Q: What does rev-vdW-DF2 give for MoTiTe4 in P-3m1 (-1% biaxial strain in the (0001) plane)?
A: The cell parameter a is 3.586 Å, the unit-cell edge length c is 27.85 Å, the theoretical density is 7.006 g cm⁻³, the mean nearest-neighbor separation is 2.751 Å, the d_min(Mo–first shell) is 2.740 Å and the first-shell Mo bond distance (max.) is 2.741 Å.

Task: estimate the SevenNet-0+D3(BJ) (machine-learned potential) result for SnBe2SiN4 in I-42m.
Answer: volume 9.5 Å³/atom

Task: estimate the PET-MAD-S 1.6 (machine-learned potential) result for InZr2C MAX phase (+2% biaxial strain in the (0001) plane).
Answer: strain energy 11.71 meV atom⁻¹ and average in-plane normal stress (+ tensile, − compressive) 4.954 GPa

Q: What does DFT-PBE give for NbTi3O8 in C2/m (+1.5% biaxial strain in the (001) plane)?
A: The cell parameter a is 9.554 Å, the unit cell dimension b is 6.076 Å, the unit-cell edge length c is 4.620 Å, the theoretical density is 4.514 g cm⁻³, the mean nearest-neighbor separation is 1.997 Å and the d_min(Nb–first shell) is 2.006 Å.

Task: estimate the WC result for alpha-quartz silica in P3_221 (-1% biaxial strain in the (0001) plane).
Answer: volume 12.8 Å³/atom
In experiments on unstrained SiO2 (P3121), the volume is 12.58 Å³/atom (diffraction).

Q: What does DFT-PBEsol give for Ta2Si2CGe3 in Cmm2?
A: The calculated energy gap is 0.00 eV.

Q: What does DFT-PBEsol give for manganese sulfide in Cmc2_1 (+0.75% uniaxial strain along [100])?
A: The volume is 19.4 Å³/atom.
Measurements on unstrained MnS (F-43m) find a volume of 21.95 Å³/atom (diffraction).

Q: What does MEAM (force field) give for titanium nitride (+1.5% shear strain between [001] and [110])?
A: The lowest optical phonon frequency at Γ (imaginary shown as negative) is 543.6 cm^-1.